{"formula": "RuAlSc2", "sg": "P4/mmm, #123", "xc": "PET-OMat-S (machine-learned potential)", "volume [Å³/atom]": 17.9}
{"formula": "B2 ScCd", "sg": "Pm-3m", "xc": "PET-MAD-S 1.6 (machine-learned potential)", "volume [Å³/atom]": 22.0}
{"formula": "InScSe3", "sg": "P3m1, #156", "xc": "PET-MAD-S 1.6+D3(BJ) (machine-learned potential)", "volume [Å³/atom]": 26.6}
{"formula": "BaGeO3", "sg": "P212121", "xc": "rigid-ion Morse (force field)", "volume [Å³/atom]": 17.6}
{"formula": "Bi2V3", "sg": "R-3m, #166", "xc": "LDA", "volume [Å³/atom]": 18.2}
{"formula": "GaIn5N6", "sg": "P31m, #157", "xc": "PBEsol", "volume [Å³/atom]": 14.7}
{"formula": "Ag", "sg": "Fm-3m", "xc": "LDA", "volume [Å³/atom]": 16.0, "experiment": "volume 16.87 Å³/atom (diffraction)"}
{"formula": "TiSiO4", "sg": "Cmmm", "xc": "PBE", "volume [Å³/atom]": 9.4}
{"formula": "AlGa7As4Sb4", "sg": "Pm", "xc": "PET-MAD-S 1.6 (machine-learned potential)", "volume [Å³/atom]": 25.8}
{"formula": "Au3W", "sg": "Fm-3m, #225", "xc": "PBE", "volume [Å³/atom]": 17.3}
{"formula": "Au", "xc": "EAM (force field)", "volume [Å³/atom]": 17.9, "experiment": "volume 16.96 Å³/atom (diffraction)"}
{"formula": "AlPN2", "sg": "C2/m, #12", "xc": "rev-vdW-DF2", "volume [Å³/atom]": 12.4}
{"formula": "AlAgKF5", "sg": "Pmmm, #47", "xc": "RPBE", "volume [Å³/atom]": 16.8}
{"formula": "Ca6AsNSb2", "sg": "Fm-3m, #225", "xc": "r2SCAN", "volume [Å³/atom]": 27.3}
{"formula": "Ir3TeSe5", "sg": "Cm, #8", "xc": "PBEsol", "volume [Å³/atom]": 19.9}
{"formula": "Ga3PAs2", "sg": "P3m1, #156", "xc": "PET-MAD-S 1.6 (machine-learned potential)", "volume [Å³/atom]": 21.9}
{"formula": "Ga3In2AlP6", "sg": "Cm, #8", "xc": "PBEsol", "volume [Å³/atom]": 21.8}
{"formula": "Ga2RbCsS4", "sg": "C2, #5", "xc": "PET-OMat-S (machine-learned potential)", "volume [Å³/atom]": 31.8}
{"formula": "HgTe", "sg": "F-43m, #216", "xc": "r2SCAN", "volume [Å³/atom]": 35.6, "experiment": "volume 34.01 Å³/atom (diffraction)"}
{"formula": "ZnCdO2", "sg": "P-4m2", "xc": "WC", "volume [Å³/atom]": 13.9}
{"formula": "GaInAsSb", "sg": "P3m1, #156", "xc": "PET-OMAD-S (machine-learned potential)", "volume [Å³/atom]": 28.5}
{"formula": "SiGe", "sg": "Pmma, #51", "xc": "PBE", "volume [Å³/atom]": 22.0}
{"formula": "Ni2Co2W3Fe", "sg": "Cmm2, #35", "xc": "PBEsol", "volume [Å³/atom]": 12.3}
{"formula": "TiHfS2Se2", "sg": "Cm, #8", "xc": "PBE+D3(BJ)", "volume [Å³/atom]": 21.2}
{"formula": "In2AuSb2", "sg": "P2/c, #13", "xc": "PET-OMAD-S (machine-learned potential)", "volume [Å³/atom]": 24.6}
{"formula": "C54 TiGe2", "xc": "PET-OMAD-S (machine-learned potential)", "volume [Å³/atom]": 15.5, "experiment": "volume 15.97 Å³/atom (diffraction)"}
{"formula": "ZnCdTe2", "sg": "R3m, #160", "xc": "Stillinger-Weber (force field)", "volume [Å³/atom]": 31.0}
{"formula": "AlIn5N6", "sg": "P2/m, #10", "xc": "r2SCAN", "volume [Å³/atom]": 12.0}
{"formula": "GeS", "sg": "R3m, #160", "xc": "PBEsol", "volume [Å³/atom]": 19.3, "experiment": "GeS (Pnma): volume 20.54 Å³/atom (diffraction)"}
{"formula": "CoFeMo4B4", "sg": "P4/m, #83", "xc": "PBE", "volume [Å³/atom]": 10.4}
{"formula": "Sc3InN4", "sg": "Pm-3m", "xc": "r2SCAN", "volume [Å³/atom]": 11.7}
{"formula": "CoLaTe", "sg": "F-43m, #216", "xc": "PBE", "volume [Å³/atom]": 23.4}